Simulation summary

ordered Mg0.5Zn0.5O [Cm, no. 8] / LDA / calculated E_gap 1.9 eV [experiment: Mg0.5Zn0.5O (alloy): band gap = 4.5 eV (film)]
chalcopyrite BeGeP2, uniaxial strain ε = -1.5% along [001] / GGA-PBEsol / calculated E_gap 0.7 eV
Zr3NbN4 [P-6m2] / r²SCAN / calculated E_gap 0.0 eV
ordered Si0.5Ge0.5 [Cc, no. 9], -1% isotropic strain within the (010) plane / optB88-vdW / calculated E_gap 0.5 eV [experiment: Si0.5Ge0.5 (alloy, amorphous): optical gap = 1.43 eV (film, hydrogenated a-Si,Ge:H, about 50 at.% Ge, magnetron sputtered, Tauc plot)]
FeCoPd2 [Fm-3m] / GGA-PBEsol / calculated E_gap 0.0 eV
hafnium tungsten zirconium sulfide (HfWZr2S8) [C2/m, no. 12] / RPBE / calculated E_gap 0.0 eV
ScTaTi4 [F-43m], on the lattice of ScTaV4 / GGA-PBE / calculated E_gap 0.0 eV
ordered Ge0.75Si0.25O2 [C2, no. 5], -1.6% isotropic strain within the (010) plane / HSE06@PBE / calculated E_gap 5.5 eV
lithium gold chloride (Li2AuCl3) [P-3m1, no. 164] / HSEsol / calculated E_gap 2.8 eV
cadmium vanadium oxide (Cd2VO4) [I4/mmm, no. 139] / GGA-PBEsol (remark: doubtful) / calculated E_gap 0.0 eV
cesium gold selenide (CsAuSe) [Cmcm, no. 63] / PBE+SOC / calculated E_gap 1.6 eV
RbKCl2 [P4/mmm], +1.5% uniaxial strain along [100] / PBE+D3(BJ) / calculated E_gap 5.0 eV
Ag2GeWSe6 [R3, no. 146] / r²SCAN / calculated E_gap 0.0 eV
ordered In0.75Ga0.25P [Amm2, no. 38], -1.5% isotropic strain within the (001) plane / HSE06@PBE / calculated E_gap 1.4 eV [experiment: In0.75Ga0.25P (P63mc): band gap = 1.6 eV (nanostructure, 10 K, photoluminescence assigned to band-to-band emission)]
ordered GeSe0.4Te0.6 [R-3m, no. 166], at 0.5 gigapascals / r²SCAN / calculated E_gap 0.2 eV
scandium yttrium nitride (Sc4YN5) [I4/mmm, no. 139], uniaxial strain ε = +0.5% along [001] / GGA-PBEsol / calculated E_gap 0.0 eV
In2Al3B3N8 [Pm, no. 6] / r2SCANh / calculated E_gap 3.1 eV
gallium indium antimonide (GaIn2Sb3) [Cc, no. 9] / PBEsol+D3(BJ) / calculated E_gap 0.0 eV
ordered SnSe0.75S0.25 [Pm-3m, no. 221] / HSEsol (remark: doubtful: the step to a band edge, which was taken from another method's bands, may not hold here) / calculated E_gap 0.0 eV [experiment: SnSe0.75S0.25 (alloy, Pnma): band gap = 0.94 eV (300 K)]
tin magnesium oxide (SnMgO2) [P4mm, no. 99] / HSE06@PBE / calculated E_gap 2.2 eV
niobium molybdenum oxide (Nb3MoO8) [C222, no. 21], uniaxial strain ε = -0.75% along [001] / GGA-PBE / calculated E_gap 0.0 eV
ordered Hf0.5Ti0.5Si2 [Amm2, no. 38], uniaxially strained by +1.5% along [100], zero transverse strain / r2SCAN+rVV10 / calculated E_gap 0.0 eV
costibite CoSbS [Pmn21, no. 31], -2% isotropic strain within the (100) plane / optB88-vdW / calculated E_gap 0.0 eV [experiment: unstrained CoSbS (Pbca): band gap = 0.62 eV (single crystal, 10 K, absorption edge in optical conductivity)]
ordered K1.5Na0.5CrO4 [P-3m1, no. 164], uniaxial strain ε = +2% along [0001] / LDA / calculated E_gap 2.9 eV
h-BN [P63/mmc] / MS2 / calculated E_gap 4.0 eV [experiment: band gap = 6.4 eV (hexagonal, approximate)]
AgGeF6 [P-1, no. 2] / GGA-PBE / calculated E_gap 0.0 eV
lithium manganese fluoride (Li2MnF6) [P-3m1, no. 164], +2% isotropic strain within the (0001) plane / GGA-PBEsol / calculated E_gap 2.2 eV
Cs2SiBrI5 [I4mm] / GGA-PBEsol / calculated E_gap 0.2 eV
copper gallium scandium oxide (Cu2GaScO4) [P-3m1, no. 164] / GW (G0W0@PBE) / calculated E_gap 2.2 eV
CdHgSe2 [R3m], -3% biaxial strain in the (0001) plane, other dimensions held / HSEsol / calculated E_gap 0.5 eV
ordered Ge0.5Si0.5O2 [I-4, no. 82], -1.5% isotropic strain within the (110) plane / HSE06@PBE / calculated E_gap 6.4 eV
W2NbMoGe2Si6 [Pm], +1% biaxial strain in the (001) plane / GGA-PBEsol / calculated E_gap 0.0 eV